Computed values

alpha-zinc diphosphide (P4_32_12), -2.25% uniaxial deformation along [001]
functional: r²SCAN
static relative permittivity: 10
lab value: unstrained ZnP2 (P21/c): static permittivity = 9.1 (along a)

Ca2BiSbO6 (R-3)
functional: GGA-PBEsol
static relative permittivity: 23

Ba2Cu2Cd2S5 (C2/m), -1% uniaxial strain along [001]
functional: r²SCAN
static relative permittivity: 14

Ra2AsI (R-3m), -1% uniaxial deformation along [11-20]
functional: r²SCAN
static relative permittivity: 12

RbKP2F8 (C2), at the lattice parameters of RbKAs2F8
functional: GGA-PBEsol
static relative permittivity: 11

KSbTe2 (R-3m)
functional: GGA-PBEsol
remark: doubtful
static relative permittivity: 36

titanite-type CaGe2O5 (C2/c), -3% uniaxial deformation along [010], cell otherwise fixed
functional: GGA-PBEsol
static relative permittivity: 12
lab value: unstrained CaGe2O5 (phase not stated): static permittivity = 10.9 (ceramic, at 10 GHz)

MgCd5S4Te2 (P1)
functional: GGA-PBEsol
remark: doubtful
static relative permittivity: 10

Mg2Sn2GeO8 (C2)
functional: r2SCAN+D3(BJ)-ATM
static relative permittivity: 9

Ag2Au2SnPbO4 (C2), ε_biax = +1% in the (001) plane, all other strains zero
functional: GGA-PBEsol
remark: doubtful
static relative permittivity: 16

CdBiO2Cl (P21/m)
functional: GGA-PBEsol
static relative permittivity: 16

chalcopyrite copper aluminum selenide, -1% (100) biaxial strain
functional: GGA-PBEsol
remark: doubtful
static relative permittivity: 10
lab value: unstrained CuAlSe2 (I-42d): static permittivity = 8.28 (in the basal plane, polarised infrared reflectivity)